First-principles data

Crystal & Space group & Case & expt. & Functional & Remark & Result \\
\hline
ZnHg$_{2}$TeSe$_{2}$ & Cmc2$_{1}$ & - & - & r2SCAN+rVV10 & - & shear modulus 17 GPa; Young's modulus 45 GPa \\
AlSiCN & Pca2$_{1}$ & - & - & DFT (r2SCAN) & - & shear modulus 160 GPa; Young's modulus 385 GPa \\
calcium cobalt silicide CaCoSi$_{2}$ & Cmcm & - & - & DFT (r2SCAN) & - & density 3.88 g/cm³; energy above competing phases 68 meV/atom; cohesive energy 4.51 eV/atom; states at Fermi level 0.53 per eV per atom \\
iron germanide Fe$_{13}$Ge$_{2}$ & P$\bar{1}$ & - & - & DFT (r2SCAN) & - & largest atomic moment 2.81 μB; magnetisation 2.17 T; size of the spin polarisation at Fermi level 32 %; lead of parallel spins over the best other order 77 meV per magnetic atom \\
yttrium palladium germanide Y$_{2}$Pd$_{12}$Ge$_{7}$ & P$\bar{3}$ & (02$\bar{2}$1) face & - & DFT (r2SCAN) & - & surface energy 1.33 J/m2 \\
sodium copper selenide NaCuSe$_{2}$ & Cccm & (201) face & - & DFT (r2SCAN) & perhaps lowered by a distortion & surface energy 0.27 J/m2 \\
kappa-phase NiMo$_{4}$Zr$_{9}$ & - & - & - & DFT (r2SCAN) & - & density 7.42 g/cm³; energy above competing phases -6 meV/atom; cohesive energy 5.73 eV/atom; states at Fermi level 0.91 per eV per atom \\
manganese iron tantalum oxide Mn$_{2}$FeTaO$_{6}$ & R3 & - & - & the RPA on the spins' coupling (on r2SCAN+U's orbitals) & - & lead of parallel spins by the RPA -105 meV per magnetic atom \\
(13$\bar{3}$) Cu$_{2}$SiTe$_{3}$ surface & Cc & - & - & r2SCAN+rVV10 & may be polar & surface energy 0.50 J/m2 \\
titanium tantalum gallium nitride Ti$_{3}$TaGa$_{2}$N$_{2}$ & P3m1 & - & - & DFT (r2SCAN) & - & bulk modulus 186 GPa \\
beta-BaHfP$_{2}$O$_{8}$ & - & - & - & G0W0@r2SCAN (with r2SCAN's spin-orbit coupling added) & - & theoretical least direct gap by G0W0 with spin-orbit coupling 7.76 eV; theoretical excess of the least direct gap over the band gap by G0W0 with spin-orbit coupling 0.06 eV \\
lanthanum thorium silicide La$_{3}$Th$_{3}$Si$_{4}$ & Amm2 & - & - & DFT (r2SCAN) & - & volume 26.8 Å³/atom \\
intermetallic FeInSn & Fddd & - & - & DFT (r2SCAN) & - & energy of formation 0.11 eV/atom \\
GaSnO3 & P-31m & - & - & DFT-PBEsol & - & shear modulus 38 GPa; Young's modulus 100 GPa \\
C$_{6}$O$_{3}$N$_{6}$ & P6$_{3}$/m & - & - & GW (G0W0@r2SCAN) & - & theoretical band gap 7.05 eV \\
Ca3SnSe4 & P4/mmm & (111) surface & - & r2SCAN+rVV10 & - & surface energy 0.55 J/m2 \\
Sr2GdCu3O7 & Pmmm & - & - & DFT (r2SCAN) & - & theoretical band gap 0.00 eV \\
Ni$_{2}$Ge$_{3}$O$_{8}$ & Cmce & - & - & r2SCAN+U & - & energy of formation -1.66 eV/atom \\
sodium silver gallium oxide NaAgGa$_{2}$O$_{4}$ & I$\bar{4}$ & - & - & DFT (r2SCAN) & - & net moment 0.00 μB/atom \\
BiCaBaSbO$_{6}$ & P222 & - & - & DFT (r2SCAN) & - & net moment 0.00 μB/atom \\
NdPtIn & P-62m & - & - & DFT (r2SCAN) & - & volume 23.1 Å³/atom \\
manganese uranate (MnUO$_{4}$) & Imma & - & - & r2SCAN+U & - & largest atomic moment 4.12 μB; magnetisation 0.75 T; lead of parallel spins over the best other order 5 meV per magnetic atom \\
bismuth oxide Bi$_{2}$O$_{5}$ & C2/c & - & - & derived from the RPA on formation and cohesion (on r2SCAN's orbitals) & - & formation energy per O atom by the RPA -1.00 eV \\
intermetallic Zr$_{4}$IrGa & I422 & - & - & DFT (r2SCAN) & - & mass that the first step takes up as H2 0.16 % \\
sodium osmium oxide NaOsO$_{3}$ & Pnma & - & band gap = 0.1 eV (extrapolated to 0 K, by optical conductivity) & DFT (r2SCAN) & - & theoretical least direct gap 0.69 eV \\
barium calcium phosphide Ba$_{2}$CaP$_{2}$ & Ibam & - & - & diffusion Monte Carlo on cohesion (with LDA's fixed nodes, against r2SCAN+rVV10) & - & correction by diffusion Monte Carlo to the cohesive energy -0.35 eV per atom \\
intermetallic HfPtAl & P$\bar{6}$2m & - & - & DFT (r2SCAN) & - & volume 17.3 Å³/atom \\
Ba$_{7}$HfB$_{6}$O$_{18}$ & R$\bar{3}$ & - & - & DFT (r2SCAN) & - & energy of formation -3.10 eV/atom \\
InSiAs & Imm2 & - & - & r2SCAN+rVV10 & - & shear modulus 38 GPa; Young's modulus 95 GPa \\
Sr2NiWO6 & I4/m & - & Sr2NiWO6 (tetragonal double perovskite, I4/m): density = 6.97 g/cm³ (powder, nanostructure, 292 K, X-ray density, nanocrystalline, 49 nm crystallites, XRD Rietveld refinement) & r2SCAN+U & - & density 6.94 g/cm³; energy above competing phases -33 meV/atom \\
lutetium aluminum oxide Lu$_{3}$AlO$_{6}$ & R$\bar{3}$ & (10$\bar{1}$1) face & - & DFT-PBEsol & - & surface energy 1.50 J/m2 \\
scandium vanadium oxide Sc$_{2}$V$_{4}$O$_{9}$ & P$\bar{3}$c1 & - & - & hybrid DFT (HSE06) & - & theoretical least direct gap 2.52 eV; density 4.57 g/cm³; energy above competing phases 39 meV/atom \\